{"formula": "K4GaBr5", "sg": "I4", "case": "+3% biaxial strain in the (001) plane", "xc": "DFT (LDA)", "computed min. direct gap [eV]": 3.141}
{"formula": "BaZn2Si2", "sg": "#139", "xc": "SevenNet-l3i5 (machine-learned potential)", "formation enthalpy [eV per atom]": -0.3}
{"formula": "alpha-zinc pyrovanadate", "sg": "#15", "xc": "MS-PBEl", "remark": "doubtful: the cell may not be fully relaxed", "cell volume per atom [Å^3/atom]": 14, "measured": "Zn2V2O7 (C2/m): volume 12.71 Å³/atom (diffraction)"}
{"formula": "YGaCO", "sg": "#166", "xc": "hybrid DFT (HSE06)", "computed min. direct gap [eV]": 2.629}
{"formula": "SnHgSe2", "sg": "P63mc", "xc": "r²SCAN+rVV10", "density ρ [g/cm³]": 6.524, "average nearest-neighbour interatomic distance [Å]": 2.673, "lattice parameter a [Å]": 4.170, "lattice parameter c [Å]": 16.13, "average of the 3 shortest interatomic distances from the Hg site [Å]": 2.589}
{"formula": "Cs2KLa3Te6", "sg": "#12", "xc": "DFT (PBEsol)", "lowest Γ-point phonon frequency excluding acoustic modes (imaginary reported as negative) [cm^-1]": 46.42, "orientationally averaged electronic relative permittivity εr,∞": 6.353, "mean long-wavelength refractive index": 2.521}
{"formula": "ZrMo2SiC4", "sg": "P3m1", "case": "+1% biaxial strain in the (10-10) plane, other dimensions held", "xc": "r²SCAN-L", "N(E) within ~0.2 eV of EF [states/eV per atom]": 0.349}
{"formula": "Y4AsBiSb2", "sg": "#65", "case": "-3.6% biaxial strain in the (001) plane, other dimensions held", "xc": "DFT (r2SCAN)", "lowest Γ-point phonon frequency excluding acoustic modes (imaginary reported as negative) [cm^-1]": 67.92}
{"formula": "RbMgH2F", "sg": "#123", "case": "+0.75% uniaxial strain along [110]", "xc": "DD-RSH-CAM", "computed min. direct gap [eV]": 6.813}
{"formula": "In4AsSb3", "sg": "#38", "xc": "DFT (r2SCAN)", "computed energy band gap [eV]": 0.0}
{"formula": "InAlN2", "sg": "#25", "xc": "DFT (r2SCAN)", "computed energy band gap [eV]": 1.3, "measured": "Al0.5In0.5N (alloy, wurtzite, P63mc): optical gap 2.56 eV (film, sputtered on sapphire, degenerate n-type 10^20-10^21 cm-3, Burstein-Moss shifted)"}
{"formula": "Pb2Cd2SeTe3", "sg": "#6", "xc": "DFT (PBEsol)", "Debye temperature from elastic constants [K]": 139.5}